First-principles data

Crystal	Symmetry	Method	Result	lab value
Ba2GaSe4	P21/c	r2SCAN	a 13.314 Å; b-axis lattice constant 6.484 Å; unit-cell edge length c 20.850 Å; ∠(a, c) 104.30 deg	a = 13.239, b = 6.431, c = 20.643 Å (single crystal, single-crystal X-ray diffraction, on the paper's own axes)
spinel cadmium indium oxide	Fd-3m	PBE	a 9.315 Å	a = 9.167 Å (spinel)
Fe2MnGa	Fm-3m	rVV10	a 5.713 Å	-
α-anhydrous cadmium sulfate	-	PBEsol	a 6.525 Å; b-axis lattice constant 4.732 Å; unit-cell edge length c 4.766 Å	a = 6.558, b = 4.698, c = 4.719 Å (diffraction, on the paper's own axes)
MgCr2O4	Fd-3m	PBE0	a 8.323 Å	a = 8.32 Å (H1_1 (spinel type), diffraction)
bismuth oxyselenide (Bi2O2Se)	I4/mmm	r2SCAN+D4	a 3.880 Å; unit-cell edge length c 12.213 Å	a = 3.88, c = 12.16 Å (tetragonal layered)
B2 ScRh	Pm-3m	vdW-DF2	a 3.294 Å	a = 3.206 Å (experimental lattice constant quoted from earlier work)
Ni2In-type MnPtGa	-	vdW-DF-cx	a 4.305 Å; unit-cell edge length c 5.427 Å	a = 4.328, c = 5.576 Å (diffraction)
BaGd2ZnO5	Pnma	r2SCAN+D4	a 12.437 Å; b-axis lattice constant 5.755 Å; unit-cell edge length c 7.129 Å	a = 12.494, b = 5.774, c = 7.157 Å (powder X-ray Rietveld refinement, on the paper's own axes)
Rh2TiSn	I4/mmm	r2SCAN+D3	a 4.098 Å; unit-cell edge length c 7.281 Å	-
HoRh	Pm-3m	rev-vdW-DF2	a 3.380 Å	a = 3.387 Å (CsCl type)
Na3Li(SO4)2·6H2O	R3c	vdW-DF-cx	a 8.455 Å; unit-cell edge length c 30.436 Å	a = 8.44, c = 30.19 Å